First-principles data

[PET-OMat-S (machine-learned potential)] Ti5CN4 in Immm, No. 71: arithmetic mean of the Voigt and Reuss shear moduli = 169.0 GPa, polycrystalline Young's modulus (Hill) = 418.7 GPa, Poisson's ratio from the Hill-averaged bulk and shear moduli = 0.239, longitudinal sound velocity vl (polycrystalline) = 9.688 km/s, transverse acoustic velocity vT in polycrystalline form = 5.676 km/s, θD from elastic constants = 877.7 K [measured: Ti5CN4 (alloy, Fm-3m): Young's modulus 451 GPa (298 K, sound velocity), Poisson's ratio 0.212 (298 K, sound velocity)]
[PET-OMat-S (machine-learned potential)] PtPdSi2 (platinum palladium silicide) in Pmn2_1, No. 31: arithmetic mean of the Voigt and Reuss shear moduli = 64.79 GPa, polycrystalline Young's modulus (Hill) = 171.0 GPa
[SevenNet-l3i5 (machine-learned potential)] Mg2Ti3SnO10 (magnesium titanium tin oxide) in Cm, No. 8: arithmetic mean of the Voigt and Reuss shear moduli = 62.50 GPa, polycrystalline Young's modulus (Hill) = 164.7 GPa, frequency of the highest optical mode at Γ in the computed cell = 743.2 cm-1, energy of mixing ΔE_mix (reference states: MgTi2O5 and MgSn2O5, both in space group Cmcm) = 21.82 meV per atom, Poisson's ratio from the Hill-averaged bulk and shear moduli = 0.317, longitudinal sound velocity vl (polycrystalline) = 7.621 km/s
[MACE-MPA-0+D3(BJ) (machine-learned potential)] In3Ga3AsPSb4 in Cm: arithmetic mean of the Voigt and Reuss shear moduli = 22.11 GPa, polycrystalline Young's modulus (Hill) = 58.15 GPa, frequency of the highest optical mode at Γ in the computed cell = 328.1 cm-1, energy of mixing ΔE_mix (reference states: In3Ga3As2Sb4 and In3Ga3P2Sb4, both in space group Cm) = 0.199 meV per atom
[GGA-PBEsol] MgZnO2 (magnesium zinc oxide) in P3m1, No. 156: arithmetic mean of the Voigt and Reuss shear moduli = 42.84 GPa, polycrystalline Young's modulus (Hill) = 115.9 GPa, elastic stiffness c11 = 198.1 GPa, elastic stiffness c12 = 112.4 GPa, elastic stiffness c13 = 98.43 GPa, elastic stiffness c33 = 169.6 GPa